tetragonal Y2Ag5Si2 (P4/mmm) / vdW-DF3-opt1 / V/N 19.0 Å^3/atom
cubic FeNi2Sb (Fm-3m) / DFT (PBEsol) (remark: not the ground state) / V/N 13.0 Å^3/atom
K2AgAuS2 (P-6m2) / MACE-MPA-0 (machine-learned potential) / V/N 26.2 Å^3/atom
orthorhombic Sc2NbVO8 (Amm2) / DFT (PBEsol) / V/N 13.4 Å^3/atom
rhombohedral ZrTaV2O6 (R3) / DFT (PBEsol) / V/N 10.9 Å^3/atom
Rb2CaH4 (I4/mmm) / SevenNet-0 (machine-learned potential) / V/N 21.5 Å^3/atom [experimental value: volume 21.43 Å³/atom (diffraction)]
tetragonal Sr2IrO4 (I4/mmm) / DFT-LDA / V/N 13.3 Å^3/atom [experimental value: Sr2IrO4 (I41/acd): volume 13.89 Å³/atom (diffraction)]
PdAu2 (C2/m), -2.4% uniaxial strain along [010] / DFT (PBEsol) / V/N 16.1 Å^3/atom
orthorhombic GaNbO4 (Pnc2) / mBEEF / V/N 10.7 Å^3/atom [experimental value: GaNbO4 (C2): volume 12.59 Å³/atom (diffraction)]
orthorhombic MoPtGe (Pnma) / r²SCAN+SOC / V/N 15.2 Å^3/atom
cubic Sc2RhCu (Fm-3m) / HISS / V/N 16.9 Å^3/atom
rhombohedral BaBi2ZrO6 (R3) / r2SCAN meta-GGA / V/N 16.4 Å^3/atom
Ga3TiSn2N2 (P3m1) / r²SCAN+SOC / V/N 20.3 Å^3/atom
cubic NaZnPbSb (F-43m) / MACE-MPA-0 (machine-learned potential) / V/N 27.1 Å^3/atom
FePt4Pd (P4/mmm), spins parallel / DFT (PBEsol) / V/N 14.4 Å^3/atom
orthorhombic CTe2 (Cmce), external pressure of 4 GPa / rVV10 / V/N 25.9 Å^3/atom